DFT results

BaMgIn2 (space group Fm-3m) by DFT-PBEsol -> polycrystalline longitudinal sound velocity 2.779 km/s, polycrystalline shear wave velocity 1.044 km/s, Debye temperature from elastic wave velocities 115.2 K
LiTlS (space group P4/nmm) by rev-vdW-DF2 (remark: without LO-TO splitting) -> highest phonon wavenumber at q = 0 (without LO–TO splitting) 413 cm⁻¹
YVSe4 (space group I41/amd) by DFT-PBEsol (remark: without LO-TO splitting) -> highest phonon wavenumber at q = 0 (without LO–TO splitting) 394 cm⁻¹
zinc-blende SiGe (space group F-43m) by RPA@r²SCAN -> enthalpy of formation 0.00 eV per atom
Na3SeO4H (space group P-43m) by DFT-PBEsol -> ν_VRH 0.319, polycrystalline longitudinal sound velocity 4.590 km/s, polycrystalline shear wave velocity 2.368 km/s, Debye temperature from elastic wave velocities 325.1 K
TaRu5Al4 (space group P4/mmm) by DFT-r2SCAN -> lattice constant a 3.042 Å, cell length c 14.95 Å, density 9.530 g/cm^3, mean nearest-neighbour distance 2.602 Å
LaZrAg2Sb2 (space group P-3m1) by DFT-PBEsol -> theoretical electronic band gap 0.00 eV
CsSrIrH6 (space group F-43m) by DFT-PBEsol -> lowest Γ-point phonon frequency excluding acoustic modes (imaginary reported as negative) 67.37 cm⁻¹, orientationally averaged electronic relative permittivity ε_r,∞ 3.715, mean long-wavelength refractive index 1.927, refractive index difference n_e − n_o 0.000
Cr3Si (space group Fm-3m) by r²SCAN+rVV10 (remark: doubtful: it includes the strain energy of another functional's geometry) -> enthalpy of formation -0.14 eV per atom [experimental value: Cr3Si (Pm-3n): formation enthalpy = -30 kcal/mol, or -0.325 eV/atom (298 K)]
Ta2Mo2CN (space group Pm) by DFT-PBEsol -> polycrystalline longitudinal sound velocity 6.149 km/s, polycrystalline shear wave velocity 3.386 km/s, Debye temperature from elastic wave velocities 480.3 K
Co3GeAl2 (space group P4/mmm) by MACE-MPA-0 (machine-learned potential) -> single-crystal elastic constant C44 114.4 GPa, ν_VRH 0.296, polycrystalline longitudinal sound velocity 6.619 km/s, polycrystalline shear wave velocity 3.562 km/s, Debye temperature from elastic wave velocities 522.3 K
In3Ga2N4As (space group R3m) by DFT-HSE06 -> lowest Γ-point phonon frequency excluding acoustic modes (imaginary reported as negative) 45.81 cm⁻¹
BaPdBi2 (space group Cmcm) by PET-MAD-S 1.6 (machine-learned potential) -> lowest Γ-point phonon frequency excluding acoustic modes (imaginary reported as negative) 19.74 cm⁻¹
RbK3Na2As2 (space group P3m1) by DFT-r2SCAN -> enthalpy of formation -0.50 eV per atom
In2AlP2As (space group P3m1) by DFT-r2SCAN -> enthalpy of formation -0.46 eV per atom
MgLi2SiTe4 (space group I-42m), under uniaxial strain of +1% in the [100] direction by r²SCAN+SOC -> theoretical electronic band gap 1.62 eV
BaScGeF (space group P4/nmm) by DFT-HSE06 -> incompressibility 42 GPa
MoSi2-type Zr2Pd (space group I4/mmm) by optB86b-vdW -> cell volume per atom 19.7 Å^3/atom [experimental value: volume = 19.87 Å³/atom (diffraction)]
Al5N3As2 (space group Cm) by DFT-HSE06 -> enthalpy of formation -0.83 eV per atom
K5ClI4 (space group Immm) by DFT-r2SCAN -> reciprocal of the direction-averaged inverse hole effective mass 1.311 m0
chalcopyrite BeSnAs2 (space group I-42d) by DFT-PBEsol -> incompressibility 67 GPa
CdSbS2Br (space group C2/m) by DFT-HSE06 -> theoretical electronic band gap 2.29 eV
MgO (space group Fm-3m), +2.25% uniaxial strain along [111] by DFT-r2SCAN -> lattice constant a 4.219 Å, density 3.567 g/cm^3, mean nearest-neighbour distance 2.109 Å, smallest first-neighbour distance of magnesium 2.109 Å, largest Mg–ligand distance in the first coordination shell 2.109 Å, average strain perpendicular to the loading direction -0.289 % [experimental value: unstrained MgO (face-centred cubic, Fm-3m): a = 4.213 Å; unstrained MgO (magnesia, Fm-3m): density = 3.58 g/cm³]
indium titanate (In2TiO5) (space group Cmcm) by DFT-r2SCAN -> conduction-band effective mass 0.61 m0